Simulation summary

Q: What does r2SCAN meta-GGA give for GdPt2Be in Pnma?
A: The atomic volume is 16.4 Å³ per atom.

Task: estimate the DFT (PBE) result for NaVCl3 in Cmcm.
Answer: atomic volume 25.2 Å³ per atom

Task: estimate the r2SCAN meta-GGA result for MnNi₂Zn₂ in P4/m, tetragonal.
Answer: atomic volume 12.1 Å³ per atom

Q: What does DFT (PBEsol) give for HgFe₂Se₂ in I4/mmm, tetragonal?
A: The atomic volume is 20.5 Å³ per atom.

Q: What does r2SCAN+rVV10 give for TlNdTe₂ in R3̄m, rhombohedral?
A: The atomic volume is 36.1 Å³ per atom.

Q: What does r2SCAN+U give for Li₂VTe₂O₉ in P1̄, triclinic?
A: The atomic volume is 11.7 Å³ per atom.

Task: estimate the r2SCAN+rVV10 result for double perovskite Cs₂BiCuCl₆.
Answer: atomic volume 28.2 Å³ per atom

Q: What does r2SCAN meta-GGA give for full-Heusler Co₂TaSn?
A: The atomic volume is 14.5 Å³ per atom.

Q: What does r2SCAN+D4 give for (S2F3)(As2F11) in P1?
A: The atomic volume is 15.1 Å³ per atom.

Q: What does DFT (PBE) give for CeNiAl in P-62m?
A: The atomic volume is 18.6 Å³ per atom.

Q: What does HSE06+D3 give for Lu₂ZnSe₄ in Fd3̄m, cubic?
A: The atomic volume is 24.9 Å³ per atom.

Q: What does DFT (PBE) give for RbICl in C2/m, monoclinic?
A: The atomic volume is 65.0 Å³ per atom.

Task: estimate the r2SCAN+rVV10 result for Ba₂Pb(OH)₆ in R3̄, rhombohedral.
Answer: atomic volume 12.1 Å³ per atom

Q: What does r2SCAN meta-GGA give for PtSiSb in P2₁3, cubic?
A: The atomic volume is 19.7 Å³ per atom.
Experiment gives PtSiSb (Pbca) a volume of 18.99 Å³/atom (diffraction).

Task: estimate the DFT (PBE) result for SrPtBiH in P3m1, trigonal.
Answer: atomic volume 22.4 Å³ per atom

Task: estimate the r2SCAN+rVV10 result for Au2O(SO4) in Cmme.
Answer: atomic volume 14.1 Å³ per atom

Task: estimate the r2SCAN+rVV10 result for β-V₂O₅.
Answer: atomic volume 11.1 Å³ per atom
In the lab, V2O5 (Pmmn) shows a volume of 12.80 Å³/atom (292 K, diffraction).

Task: estimate the r2SCAN meta-GGA result for KVFeAs₂ in I4̄m2, tetragonal.
Answer: atomic volume 22.1 Å³ per atom

Q: What does r2SCAN+U give for LaGdFe₂O₆ in Pmn2₁, orthorhombic?
A: The atomic volume is 11.9 Å³ per atom.

Q: What does r2SCAN meta-GGA give for ThMnCo₄ in P6₃/mmc, hexagonal?
A: The atomic volume is 14.7 Å³ per atom.

Task: estimate the r2SCAN+rVV10 result for MgRuBr₄ in Fdd2, orthorhombic.
Answer: atomic volume 23.5 Å³ per atom

Task: estimate the r2SCAN meta-GGA result for Th₂Ge in I4/mcm, tetragonal.
Answer: atomic volume 28.0 Å³ per atom

Q: What does r2SCAN meta-GGA give for Y2ZrO5 in P21/m?
A: The atomic volume is 13.8 Å³ per atom.

Task: estimate the r2SCAN meta-GGA result for Li₇Rh in P2₁/m, monoclinic.
Answer: atomic volume 16.6 Å³ per atom